First-principles data

Compound & Symmetry & Case & Functional & Remark & Result & measured \\
\hline
orthorhombic CeSi & Pnma & - & r2SCAN+rVV10 & - & spin moment of Ce 1.03 μB & - \\
triclinic Cu$_6$La$_4$MnS$_{10}$ & P$\bar{1}$ & - & HSE06 & - & calculated band gap 2.53 eV & - \\
LaRu4Sb12 & Im-3 & - & r2SCAN+D3 & - & formation energy -0.43 eV per atom & - \\
thiospinel Cr$_2$MnS$_4$ & - & - & r2SCANh & - & formation energy -1.20 eV per atom & - \\
tetragonal O$_2$Sr & I4/mmm & - & r2SCAN0 & - & volume 13.7 Å³ per atom & volume = 13.76 Å³/atom (diffraction) \\
zabuyelite (Li2CO3) & C2/c & - & revPBE & - & formation energy -1.81 eV per atom & formation enthalpy = -1200 kJ/mol (thermochemical compilation) \\
CdI2-type Cl$_2$Ti & P$\bar{3}$m1 & - & PBE+D3 & - & volume 19.1 Å³ per atom & - \\
tetragonal LaC2 & I4/mmm & - & PET-OMATPES (a learned potential that was trained on r2SCAN), at its own relaxed structure and not DFT's & - & formation energy -0.34 eV per atom & formation enthalpy = -17 kcal/mol (298 K) \\
TaPt3 & P21/m & - & r2SCAN-L & - & lattice constant a 4.928 Å; lattice constant b 5.602 Å; lattice constant c 9.393 Å; cell angle β 100.58 degrees & - \\
monoclinic AuCl$_3$ & P2$_1$/c & - & HSE06+D3 & - & lattice constant a 6.506 Å; lattice constant b 10.872 Å; lattice constant c 6.476 Å; cell angle β 114.20 degrees & a = 6.57, b = 11.04, c = 6.44 Å (X-ray cell quoted from Acta Cryst. 11, on the paper's own axes) \\
MoSi2-type Al$_2$Os & - & - & HSE06 & - & calculated band gap 0.97 eV & - \\
rock-salt NiO & - & - & PBE+D3 & D3 may have made this false & lattice constant a 4.170 Å & a = 4.177 Å (rock salt, 299 K, X-ray diffraction) \\
BiCu3O2(SeO3)2Cl & Pmmn & - & r2SCAN+rVV10 & - & volume 14.5 Å³ per atom & volume = 14.73 Å³/atom (diffraction) \\
sursassite (Al$_3$H$_3$Mn$_2$O$_{14}$Si$_3$) & - & - & r2SCANh & - & calculated least direct gap 4.78 eV & - \\
CsCl-type BrTl & Pm$\bar{3}$m & - & SCAN & - & volume 31.4 Å³ per atom & volume = 31.52 Å³/atom (diffraction) \\
monoclinic B$_8$Na$_2$O$_{13}$ & P2$_1$/c & - & revPBE+D3 & - & lattice constant a 8.429 Å; lattice constant b 17.914 Å; lattice constant c 6.554 Å; cell angle β 95.30 degrees & - \\
corundum-type Ti2O3 & R-3c & - & PBE & - & net magnetic moment 0.00 μB per atom & - \\
Sr-åkermanite (MgO$_7$Si$_2$Sr$_2$) & - & - & r2SCAN0 & - & lattice constant a 7.976 Å; lattice constant c 5.141 Å & a = 8.01, c = 5.164 Å (powder X-ray diffraction) \\
trigonal Ga$_3$O$_{14}$Si$_2$Sr$_3$Ta & P321 & - & r2SCAN & - & electronic permittivity 3.22 & - \\
C & Fd-3m & on the r2SCAN structure & HSE06 & - & calculated band gap 5.29 eV & band gap = 5.5 eV (diamond, 300 K) \\
cotunnite-type Cl$_2$Sn & - & - & rev-vdW-DF2 & - & volume 26.1 Å³ per atom & volume = 26.49 Å³/atom (diffraction) \\
delafossite CoPdO2 & R-3m & - & revPBE & - & lattice constant a 2.883 Å; lattice constant c 17.941 Å & a = 2.831, c = 17.746 Å (delafossite 3R, hexagonal setting, powder X-ray diffraction) \\
cubic GdIr$_2$ & Fd$\bar{3}$m & - & HSEsol & - & net magnetic moment 2.36 μB per atom & saturation moment per atom = 2.28 μB (cubic Laves) \\
orthorhombic Ba$_2$InSbSe$_5$ & Cmc2$_1$ & after r2SCAN+rVV10 structural relaxation & PBE0 & - & calculated band gap 2.09 eV & band gap = 1.92 eV (powder) \\